WHfSi4 in No. 65 by DFT (PBE) (remark: doubtful: it includes the strain energy of another functional's geometry) → formation energy per atom -0.29 eV per atom
PtTiS2Se2 in No. 12 by rVV10 → formation energy per atom -0.74 eV per atom
AlGaInAs3 in No. 156 by DFT (PBEsol) → formation energy per atom -0.29 eV per atom
TiHfN in No. 65 by DFT (PBE) → formation energy per atom -1.29 eV per atom
CdSn3O4 in No. 12 by rev-vdW-DF2 → formation energy per atom -1.24 eV per atom
CrLuGe2 in No. 63 by DFT (PBE) (remark: doubtful: it includes the strain energy of another functional's geometry) → formation energy per atom -0.18 eV per atom
CoCu5SbO6 in No. 9 by PBE+U → formation energy per atom -1.07 eV per atom
VTi2WSe8 in No. 35 by WC (remark: doubtful: it includes the strain energy of another functional's geometry) → formation energy per atom -0.65 eV per atom
Ta2W2Se3Te5 in No. 156 by PET-OMat-S (machine-learned potential) (remark: doubtful: it includes the strain energy of another functional's geometry) → formation energy per atom -0.37 eV per atom
AlInSb2 in No. 8 by PET-MAD-S 1.6 (machine-learned potential) → formation energy per atom 0.00 eV per atom
Zn2CaBaGe2 in No. 187 by DFT (PBE) → formation energy per atom -0.48 eV per atom
InMnNi2 in No. 221 by DFT (PBEsol) (remark: doubtful: it includes the strain energy of another functional's geometry) → formation energy per atom -0.02 eV per atom; vs measured: InMnNi2 (Fm-3m): formation enthalpy -98 kJ/mol (give or take 0.021, by direct reaction calorimetry)
Ga4Ni in No. 139 by r2SCAN meta-GGA → formation energy per atom -0.15 eV per atom
HgNO3 in No. 160 by PBE+D3 (remark: doubtful: it includes the strain energy of another functional's geometry) → formation energy per atom -0.16 eV per atom
Ga4SeTe5 in No. 166 by MACE-MPA-0 (machine-learned potential) (remark: doubtful: it includes the strain energy of another functional's geometry) → formation energy per atom -0.23 eV per atom
Ge3Si3N8 in No. 6 by AM05 (remark: doubtful: it includes the strain energy of another functional's geometry) → formation energy per atom -0.61 eV per atom
alpha-cristobalite SiO2 in No. 92 by PBE+D3(BJ) → formation energy per atom -2.82 eV per atom; vs measured: formation enthalpy -909.5 kJ/mol (α-cristobalite, 298 K)
Mo3WS8 in No. 8 by vdW-DF-C09 (remark: doubtful: it includes the strain energy of another functional's geometry) → formation energy per atom -1.17 eV per atom
Sc5Ga2N7 in C2/m by SevenNet-l3i5 (machine-learned potential) → formation energy per atom -1.40 eV per atom
MnCo in No. 221 by RPBE → formation energy per atom -0.02 eV per atom
Sb2FeNiS2 in Pm by PET-OMat-S (machine-learned potential) → formation energy per atom -0.09 eV per atom
ScFe7O12 in Cm by PBE+U → formation energy per atom -1.83 eV per atom
GaAgSSe in No. 5, atomic ordering with C2 symmetry by DFT (PBE) → formation energy per atom -0.48 eV per atom
GaInSe2 in No. 187 by DFT-LDA → formation energy per atom -0.51 eV per atom
TiSiC2 in No. 186 by DFT (PBEsol) (remark: doubtful: it includes the strain energy of another functional's geometry) → formation energy per atom -0.09 eV per atom
Bi2Ag3Rb3 in No. 187 by DFT (PBE) → formation energy per atom 0.08 eV per atom
HfTi3O8 in Immm by PW91 (remark: doubtful: it includes the strain energy of another functional's geometry) → formation energy per atom -3.22 eV per atom
WVO5 in No. 107 by DFT (PBE) → formation energy per atom -2.07 eV per atom
Ga3AlO6 in R3 by DFT (PBE) (remark: doubtful: it includes the strain energy of another functional's geometry) → formation energy per atom -2.06 eV per atom
Sn2Li2O5 in No. 37 by DFT (PBEsol) → formation energy per atom -1.68 eV per atom
ScLaB2Se6 in No. 148 by DFT (PBEsol) → formation energy per atom -0.82 eV per atom
HgNa4Sb2 in No. 166 by WC → formation energy per atom -0.36 eV per atom